Mg₂CuZnS₄ in P4mm
functional: PET-OMAD-S (machine-learned potential)
formation energy: -0.87 eV per atom

rock-salt SrTe
functional: MS2
calculated band gap: 2.08 eV
measured: smallest direct gap 3.6 eV (optical spectroscopy)